Calculated properties

LDA (VWN) run on YScN2 [P4/mmm], C substituting for N (next to 4 Sc and 2 Y), 1 in 16 finished: calculated ε(lowest unoccupied) − ε(highest occupied) = 0.000 eV
LAK run on Bi₃SbSeTe₅(010) surface [Cm], 4.3 Å thick film (remark: doubtful: it includes the strain energy of another functional's geometry) finished: E_surf = 0.13 J/m²
r2SCAN run on Hf₂Pd [Fm-3m] finished: average DOS within approximately ±0.4 eV of the Fermi level = 1.221 states/eV per atom
PBE run on Ti₂HfCN₂ [I4mm] (remark: doubtful: the k-mesh, or the interpolation on it, may be too coarse) finished: average DOS within approximately ±0.4 eV of the Fermi level = 0.316 states/eV per atom
PBE run on Ga₃P₂As(110) surface [Cmc2₁], 11.4 Å thick film finished: CBM depth below vacuum = 3.88 eV
PBE run on MgCa [Cmmm] finished: average DOS within approximately ±0.2 eV of the Fermi level = 0.749 states/eV per atom
PBE run on Cu2As [P4/nmm], (100) surface, 9.4 Å film finished: calculated energy band gap = 0.00 eV
revPBE run on silicon carbide (SiC) [P6₃/mmc] (remark: doubtful) finished: average DOS within approximately ±0.4 eV of the Fermi level = 0.088 states/eV per atom
r2SCAN run on ordered Si₂.₅Ge₁.₅C [Cm], aluminum at the silicon position (Al_Si) (site 3 of 5), substituted fraction x = 1/15 finished: average DOS within approximately ±0.4 eV of the Fermi level = 0.131 states/eV per atom
PBE run on sodium yttrium oxide (NaYO₂) [R-3m], (11-20) face, 5.1 Å thick film finished: average distance from each atom to its closest neighbor = 2.250 angstrom, distance between the top and bottom atomic planes of the slab = 3.198 angstrom, minimum nearest-neighbour distance = 2.161 angstrom
HSE06@PBE run on low cristobalite (silica), (001) face, 5.3 Å thick film finished: CBM depth below vacuum = 3.92 eV [experimental value: SiO2 (amorphous): electron affinity 0.9 eV (298 K)]
LDA run on CdZnSe2 [P3m1], (11-20) surface, 4.2 Å film finished: calculated smallest valence-to-conduction band gap at the same k-point = 2.462 eV [experimental value: bulk CdZnSe2 (alloy, F-43m): band gap 2.1 eV (experimental value quoted from Adachi's 2009 compilation)]
WC run on chalcopyrite BeSiAs₂, selenium at the arsenic position (Se_As), substituted fraction x = 1/16 (remark: doubtful) finished: total spin magnetic moment of the cell = 0.043 Bohr magnetons, maximum site-projected spin moment = 0.003 Bohr magnetons
PBEsol run on BAl₄As₃Sb₂ [Cm] finished: cell parameter a = 6.977 angstrom, lattice parameter b = 4.046 angstrom, c lattice constant = 16.86 angstrom, volumetric mass density = 4.135 g/cm³, average distance from each atom to its closest neighbor = 2.410 angstrom, average distance from B to the nearest atom = 2.077 angstrom
PBEsol run on CdHgS2 [Cm], under +0.8% of biaxial strain in the (10-10) plane finished: cell parameter a = 7.126 angstrom, lattice parameter b = 4.183 angstrom, c lattice constant = 6.805 angstrom
LDA run on WMoS2Te2 [P3m1], neutral W-on-Mo antisite, 24-atom cell, from the pure elements (remark: doubtful: it includes the strain energy of another functional's geometry) finished: formation energy = 0.41 eV